Within MEAM (force field), L12 Ni3Ti is found to have a Debye temperature derived from elastic moduli of 491.9 K.
Within PET-OMat-S (machine-learned potential), MnCo2Pd (P3m1) is found to have a mean atomic volume of 13 Å3/atom.
Cd2Cu2Pd (R-3m) was studied in HSE03, where its density of states N(E) averaged over approximately E_F ± 0.2 eV equals 0.267 states/eV per atom.
Within PBEsol, Hg5SnSeTe5 (Pm) is found to have a mean atomic volume of 27 Å3/atom.
Pt4Mo (R-3m) was studied in EAM (force field), where its frequency of the lowest Γ-point optical mode (negative values denote imaginary frequencies) equals 37.59 1/cm.
SnPd4Sb (P4mm) was studied in SevenNet-l3i5 (machine-learned potential) (remark: without LO-TO splitting), where its highest-frequency Γ mode without LO–TO splitting equals 190 1/cm.
Sc6WO12 (R-3) (+2% uniaxial strain along [1-100]) was studied in PBEsol, where its calculated direct gap E_g,dir equals 3.266 eV.
Within rev-vdW-DF2, CS2 (Cmce) (P = 2 GPa) (remark: doubtful) is found to have a hole effective mass (harmonic mean over directions) of 0.769 m_e.
MgGeSi2N4 (I-4) was studied in PET-OMat-S (machine-learned potential), where its C11 equals 257.6 GPa, its C12 equals 100.7 GPa, its C13 equals 134.3 GPa, its C33 equals 154.9 GPa and its C44 equals -409.2 GPa.
Within r2SCAN, Pt3Fe2Mo (P4/mmm) (-1.6% (001) biaxial strain) is found to have a density of states N(E) averaged over approximately E_F ± 0.2 eV of 0.523 states/eV per atom, a spin polarisation near the Fermi level of -30.74 % and a largest on-site spin moment of 3.333 Bohr magnetons.
Within rev-vdW-DF2, C10H14O4Pt (P-1) (remark: doubtful) is found to have a hole effective mass (harmonic mean over directions) of 2.551 m_e.
Within HSE06, AgBa2SbO6 (I4/m) (+1.2% [001] uniaxial strain) is found to have a lattice constant a of 5.568 Å, a cell length c of 9.416 Å, a crystal density of 6.830 g cm⁻³, an average nearest-neighbor distance of 2.143 Å, a d_min(Ag–first shell) of 2.001 Å and a maximum first-shell bond length around silver of 2.001 Å.
Within r2SCAN, ZnNiAs (F-43m) is found to have a mean atomic volume of 15 Å3/atom.
CuRu4 (Immm) was studied in r2SCAN, where its mean atomic volume equals 13 Å3/atom.
Within r2SCAN+rVV10, GeS (Amm2) (lattice fixed to that of SnS) is found to have an average nearest-neighbor distance of 2.469 Å and a mean first-shell distance at the Ge site of 2.521 Å.
NiAlPb (F-43m) was studied in WC, where its density of states N(E) averaged over approximately E_F ± 0.2 eV equals 0.365 states/eV per atom, its mean Fermi speed equals 8.888 10⁵ m/s, its Voigt–Reuss–Hill shear modulus equals 36.47 GPa, its E_VRH equals 96.84 GPa, its C11 equals 154.8 GPa and its C12 equals 63.15 GPa.
LaPtAuGa2 (P4/nmm) was studied in PBEsol, where its density of states N(E) averaged over approximately E_F ± 0.2 eV equals 0.530 states/eV per atom.
rocksalt TlCl ((110) biaxial strain, ε_∥ = +2%, ε_⊥ = 0) was studied in PET-OMat-S (machine-learned potential), where its E_strained − E_unstrained equals 3.340 meV/atom and its average in-plane normal stress (+ tensile, − compressive) equals 0.724 GPa.
Within GW (G₀W₀@r2SCAN), AlGaInSb3 (Cm) (-3% [001] uniaxial strain) (remark: doubtful: the k-mesh, or the interpolation on it, may be too coarse) is found to have a calculated E_gap of 1.1 eV.
Within DD-RSH-CAM, SnZnSSe (P3m1) (+2% biaxial strain in the (0001) plane) is found to have a calculated E_gap of 1.5 eV.
ilmenite-type ZnSiO3 (R-3) (-1% (10-10) biaxial strain) was studied in HSE06, where its calculated direct gap E_g,dir equals 6.249 eV, its E_strained − E_unstrained equals 2.425 meV/atom and its average in-plane normal stress (+ tensile, − compressive) equals -4.100 GPa.
AlAg2BaS4 (I-42m) was studied in PET-MAD-S 1.6 (machine-learned potential), where its bulk modulus K equals 57 GPa.
Within r2SCAN-L, MoAs2 (Cmc21) (+1% biaxial strain in the (001) plane) is found to have a mean atomic volume of 18 Å3/atom. When unstrained MoAs2 (C2) is measured, the volume is 16.77 Å³/atom (diffraction).
davemaoite (CaSiO3) (Pm-3m) (-1.5% (001) biaxial strain) was studied in AM05, where its mean atomic volume equals 9 Å3/atom. Experiment gives unstrained CaSiO3 (P-1) a volume of 12.56 Å³/atom (diffraction).
Within optPBE-vdW, Ta5Sc (P-62m) (P = 1 GPa) is found to have a density of states N(E) averaged over approximately E_F ± 0.2 eV of 1.324 states/eV per atom and an enthalpy relative to the Cm phase of 58.51 meV/atom.
Within PBEsol+SOC, Al2CuPt2MnTi2 (P-4m2) is found to have a density of states N(E) averaged over approximately E_F ± 0.2 eV of 0.504 states/eV per atom.
LuPd3Au (P1) (P1 order with 39% unlike pairs) was studied in PET-OMAD-S (machine-learned potential), where its E_form equals -0.6 eV per atom.
D022 Al3Nb ([100], [001] shear strain component = +0.75%) was studied in MGGAC, where its density of states N(E) averaged over approximately E_F ± 0.2 eV equals 0.148 states/eV per atom.
Within optB88-vdW, CdCoSe2 (P-4m2) (remark: not the ground state) is found to have a mean atomic volume of 24 Å3/atom.
Within PBEsol, Zn5CoFe4 (P4/mmm) (lattice fixed to that of Fe4CoAl5) is found to have a magnetization M of 0.8 μ_B/atom.
Within TPSSh, In2BaO4 (P21/m) (+0.8% (100) biaxial strain) is found to have a calculated E_gap of 3.2 eV. As measured, unstrained In2BaO4 (monoclinic, P21/c) has a band gap of 2.8 eV (powder, diffuse reflectance).
Within r2SCAN+D4, C8H18As2O4 (C2/m) (remark: doubtful) is found to have a hole effective mass (harmonic mean over directions) of 4.224 m_e.